At the LDA level, ordered TiV2Ta0.5Nb0.5Si4 (Amm2) (-1.6% axial strain in the [100] direction) shows a density of states within about 0.4 eV of the Fermi energy of 0.629 states/eV per atom.

At the MACE-MPA-0 (machine-learned potential) level, TaC (P-6m2) (on the lattice of MoC) shows a G_Hill of 136.7 GPa, a Hill Young's modulus E_H of 379.5 GPa, a single-crystal elastic constant C11 of 786.7 GPa, a single-crystal elastic constant C12 of 549.4 GPa, a single-crystal elastic constant C13 of 376.7 GPa and a single-crystal elastic constant C33 of 897.9 GPa. Measurements on unstrained TaC (B1, Fm-3m) find a shear modulus of 220 GPa (300 K). Measurements on unstrained TaC (Fm-3m) find a Young's modulus of 560 GPa.

According to GGA-PBE, an ultrathin sheet of WTe2 has an EA of 3.59 eV.

At the r²SCAN level, HfZr2NbO8 (P-4m2) (at 12 GPa) (remark: doubtful) shows a density of states within about 0.4 eV of the Fermi energy of 0.249 states/eV per atom.

According to PET-OMAD-S (machine-learned potential), ordered Ga0.5Al0.5As0.5Sb0.5 (I212121) has a B_0 of 56 GPa.

At the LDA level, NiBNP (P-6m2) ((0001)-plane biaxial strain: -1.2%) shows a density of states within about 0.2 eV of the Fermi energy of 0.511 states/eV per atom, a ΔE vs. the undeformed cell of 7.527 meV atom⁻¹ and a mean in-plane normal stress in the tension-positive convention of -8.124 GPa.

According to PBE+D3(BJ), LiOH (P4/nmm) (-1% biaxial strain in the (001) plane) has a theoretical band gap E_g of 4.42 eV.

According to r²SCAN, TiSiC2 (P63mc) has a hole effective mass (harmonic mean over directions) of 0.822 m₀.

According to GGA-PBEsol, Ru2Cu3 (R-3m) has an E_form of 0.14 eV/atom.

At the LDA level, MoSe3 (P21/m) shows a frequency of the lowest Γ-point optical mode (negative values denote imaginary frequencies) of 38.42 cm-1.

At the r²SCAN level, TaHf7Si8 (Pmmm) shows a density of states within about 0.4 eV of the Fermi energy of 0.453 states/eV per atom.

At the GGA-PBE level, CaTaO3 (Pm-3m) (remark: without LO-TO splitting) shows a maximum zone-center phonon frequency (no LO-TO splitting) of 649 cm-1.

According to LDA, V3CN2 (R32) has a volume of 8.4 A^3/atom.

At the GFN1-xTB (tight binding) level, ZrSi5N8 (R-3m) (remark: doubtful) shows an effective mass of electrons of 2.59 m₀.

According to PET-MAD-S 1.6 (machine-learned potential), ordered Hf0.75Ti0.25O2 (I-42m) (+1.2% axial strain in the [110] direction) has a ΔE vs. the undeformed cell of 0.032 meV atom⁻¹ and a uniaxial stress (+ tensile, − compressive) of 0.331 GPa.

According to SevenNet-0+D3(BJ) (machine-learned potential), half-Heusler TiNiSn (F-43m) ((001)-plane biaxial strain: +2.25%) has a volume of 17.2 A^3/atom. When unstrained TiNiSn (F-43m) is measured, the volume is 17.47 Å³/atom (diffraction).

At the revPBE level, Pb3ZrTi2O9 (Cmmm) shows a theoretical band gap E_g of 2.12 eV.

According to PET-OMat-S+D3(BJ) (machine-learned potential), Mg6ZnS7 (R-3m) (+2% axial strain in the [0001] direction) has a ΔE vs. the undeformed cell of 2.716 meV atom⁻¹ and a uniaxial stress (+ tensile, − compressive) of 2.629 GPa.

According to CHGNet 0.3.0 (machine-learned potential), ordered CdSe0.5Te0.5 (R3m) has a frequency of the lowest Γ-point optical mode (negative values denote imaginary frequencies) of 13.95 cm-1.

According to rev-vdW-DF2, ordered Cs1.5Rb0.5LiInCl6 (R3m) (remark: doubtful: it includes the strain energy of another functional's geometry) has an E_form of -1.84 eV/atom.

According to HSE06@PBE, HgClI (P-4m2) (shear strain of +4.5% between the [100] and [001] directions) has a theoretical lowest direct bandgap of 1.647 eV.

At the SevenNet-l3i5+D3(BJ) (machine-learned potential) level, ordered Si2.75Ge0.25N4 (P1) (-1% axial strain in the [001] direction) shows a volume of 10.6 A^3/atom.

According to GGA-PBE, CdMnTe2 (P4/mmm) (cell parameters taken from CdZnTe2) has a density of states within about 0.2 eV of the Fermi energy of 0.242 states/eV per atom, a mean Fermi speed of 5.735 10⁵ m/s, a spin polarization near the Fermi level of 68.13 % and a maximum atom-resolved spin moment of 4.514 Bohr magnetons.

According to GGA-PBE, Y2GeSiO7 (Cm) has a hole effective mass (harmonic mean over directions) of 3.116 m₀.

According to HSE06, AgBi2S3Br (P21/m) has a theoretical band gap E_g of 1.32 eV.

At the GFN1-xTB (tight binding) level, Ge5Si9 (R3m) ((10-10)-plane biaxial strain: -0.5%) (remark: doubtful: the gap is so narrow that the bands may be inverted) shows an effective mass of electrons of 0.33 m₀.

According to PBEsol0, GeSi3C3Sn (C2) (remark: doubtful: the k-points may have missed a band edge, or a crossing of bands) has a theoretical band gap E_g of 1.53 eV.

At the PBE+D3(BJ) level, ordered In0.75Ga0.25Se0.5S0.5 (P3m1) ((0001)-plane biaxial strain: +3%) shows an out-of-plane strain normal to (0001) of -2.313 %.

At the PET-OMat-S (machine-learned potential) level, Y4InN5 (R-3m) shows an E_form of -1.39 eV/atom.

At the GGA-PBE level, B3P2Sb (Imm2) shows a G_Hill of 127.2 GPa, a Hill Young's modulus E_H of 291.3 GPa, a Poisson's ratio ν_H in the Hill approximation of 0.145, an empirical Vickers hardness estimate of 19.21 GPa and a longitudinal wave velocity of the polycrystalline aggregate of 8.361 km/s.

According to GLLB-SC, AlB3N4 (Imm2) (at 6 GPa) (remark: doubtful) has a hole effective mass (harmonic mean over directions) of 1.298 m₀.

According to GGA-PBE, NiMn (P4/mmm) (+1.5% [001] uniaxial strain, lateral dimensions fixed) has a magnetic moment per atom of 0.00 μB/atom.